Simulation summary

## Li2SiS3 (space group Cmc21)
LDA results
electron band mass: 0.53 m0

## Hf2Ni4ZnIn, (10-10)-oriented film, roughly 7 Å in thickness, outermost Ni sites occupied by Pd
r2SCAN results
work function Φ: 3.97 eV

## tetragonal Pd$_3$TiSr$_2$As$_4$ (space group P$\bar{4}$m2), Ba$_{\mathrm{Sr}}$, 10% Ba substitution
HSE12s results
density of electronic states g(E) within roughly 0.4 eV on either side of the Fermi level: 0.295 states/eV per atom

## hexagonal GST-147 (space group P$\bar{3}$m1), Y$_{\mathrm{Sb}}$ (site 1 of 2), 1 out of 12
LDA results
remark: doubtful: it includes the strain energy of another functional's geometry
ΔE$_{sub}$: -2.75 eV

## hexagonal AlNbZrC (space group P$\bar{6}$m2), neutral H$_{\mathrm{i}}$, 32-atom supercell, elemental reference states
mBEEF results
remark: doubtful: it includes the strain energy of another functional's geometry
energy of formation: -0.10 eV

## orthorhombic Zn$_4$HgSSe$_4$ (space group F222)
PBEsol results
atomic volume: 22.9 Å^3/atom

## monoclinic Al$_2$Ni (space group C2/m)
r2SCAN results
lattice constant a: 13.34 Å
b lattice parameter: 2.779 Å
c: 4.460 Å
density ρ: 4.706 g/cm^3
average nearest-neighbor distance: 2.477 Å
angle β between the conventional lattice vectors a and c: 106.0 deg

## orthorhombic Cd$_8$S$_5$SeTe$_2$ (space group Pmm2), Mn$_{\mathrm{Cd}}$ (site 1 of 6), 1 out of 16
DD-RSH-CAM results
calculated largest energy gap near the Fermi level: 1.679 eV
calculated HOMO-LUMO energy gap ΔE$_{HL}$: 1.679 eV
net spin magnetic moment per cell: 5 Bohr magnetons
highest spin moment of any atom: 4.602 Bohr magnetons

## Mg5Bi (space group P-62m), (10-10) surface, 19.2 Å film
rMS-RPBEl results
density of electronic states g(E) within roughly 0.2 eV on either side of the Fermi level: 0.501 states/eV per atom

## monoclinic CrLiS$_2$ (space group C2/m), neutral V$_{\mathrm{Li}}$, supercell size: 32 atoms
HSE06 results
remark: doubtful: the k-mesh, or the interpolation on it, may be too coarse
calculated largest energy gap near the Fermi level: 2.058 eV

## trigonal Ca$_2$RaSb$_2$ (space group P$\bar{3}$m1), (11$\bar{2}$0) surface plane, thickness t = 10.3 Å
r2SCAN results
ionization energy: 3.85 eV

## orthorhombic WUC$_2$ (space group Pnma), (001) surface plane, thickness t = 11.0 Å
SG4 results
work function Φ: 4.69 eV

## tetragonal MnPdCaGe$_2$ (space group I$\bar{4}$m2), (100) surface plane, thickness t = 6.2 Å
SevenNet-0 (machine-learned potential) results
surface energy γ: 0.87 J/m^2

## monoclinic CdRb$_2$SbH (space group P2$_1$/m), (010) surface plane, thickness t = 9.4 Å
HSE06 results
calculated energy gap: 1.58 eV

## tetragonal MnMoNbTa (space group P4mm), (110) surface plane, thickness t = 8.8 Å
r2SCAN+rVV10 results
remark: doubtful: the cells may be in different spin or electronic states, so their differences needn't come from the stated change
surface energy γ: 3.12 J/m^2

## rhombohedral Ag$_3$RhCa$_4$ (space group R$\bar{3}$m), Pd$_{\mathrm{Rh}}$, 1 out of 4
PBEsol results
ΔE$_{sub}$: -0.69 eV

## tetragonal CuZrGe (space group I4/mmm)
r2SCAN results
lattice constant a: 3.804 Å
c: 13.54 Å

## triclinic C$_{16}$N$_8$H$_{48}$BrCl$_3$ (space group P1)
LDA results
remark: doubtful: it includes the strain energy of another functional's geometry
formation enthalpy: -0.47 eV per atom

## Y166 (space group P6/mmm)
v2-sregTM results
density of electronic states g(E) within roughly 0.4 eV on either side of the Fermi level: 0.844 states/eV per atom
spin polarization near the Fermi level: -34.53 %
highest spin moment of any atom: 3.187 Bohr magnetons
measured: ordered moment 2.15 μB (for Mn, roughly, at 2 K, by neutron diffraction)

## tetragonal SnNi$_2$Tb$_2$ (space group P4/mbm)
MS-B86bl results
density of electronic states g(E) within roughly 0.2 eV on either side of the Fermi level: 0.850 states/eV per atom
spin polarization near the Fermi level: -17.57 %
highest spin moment of any atom: 5.869 Bohr magnetons

## La2BiO2 (space group I4/mmm), Ca substituting for La, 1 in 10
HSE06 results
ΔE$_{sub}$: 1.48 eV

## Ga3TeSeS (space group Cm), free-standing 2D crystal, number of layers: 2
rVV10 results
reciprocal of the direction-averaged inverse hole effective mass: 0.232 m0

## hexagonal ZrSc$_3$ (space group P$\bar{6}$m2), Hf$_{\mathrm{Zr}}$, 1 out of 9
r2SCAN results
ΔE$_{sub}$: 0.04 eV

## C14 Laves phase Tc$_2$Sc (space group P6$_3$/mmc), Zr$_{\mathrm{Sc}}$, 1 out of 12
SCAN+rVV10 results
density of electronic states g(E) within roughly 0.4 eV on either side of the Fermi level: 0.828 states/eV per atom

## In$_5$AgMg$_4$, (110) slab, film thickness ~9 Å
HSE06 results
work function Φ: 4.02 eV

## W4MoS6Te4 (space group Cm), sheet, 2 layers
LDA results
calculated minimum direct energy gap: 0.960 eV

## tetragonal Ir$_2$LaMg$_4$ (space group P4$_2$/mnm)
PBEsol results
min. optical phonon freq. at Γ (imag. as negative): 64.72 1/cm

## Hf5S3Se5Te2 (space group P3m1), Br substituting for Se (site 2 of 5), 1 in 15
HSE03 results
density of electronic states g(E) within roughly 0.4 eV on either side of the Fermi level: 0.194 states/eV per atom

## monoclinic FeMnS$_3$ (space group P2$_1$/m), (010) surface plane, thickness t = 11.3 Å
PBEsol results
remark: doubtful
total magnetic moment per atom: 0.46 μB/atom

## triclinic Sn$_3$Au$_5$In$_6$Ag (space group P1), neutral Au$_{\mathrm{In}}$ (site 5 of 6), supercell size: 30 atoms
r2SCAN+D3(BJ)-ATM results
density of electronic states g(E) within roughly 0.4 eV on either side of the Fermi level: 0.336 states/eV per atom

## Cd2Zn3S5 (space group C2), (100) surface, 13.2 Å film
PBEsol results
CBM depth below vacuum: 4.50 eV

## triclinic Cd$_2$Pb$_2$SSe$_3$ (space group P1), neutral V$_{\mathrm{Cd}}$ (next to 2 S and 2 Se), supercell size: 32 atoms
HSE06 results
average outward displacement of the defect's nearest neighbors: 0.392 Å
largest host-atom relaxation distance: 0.958 Å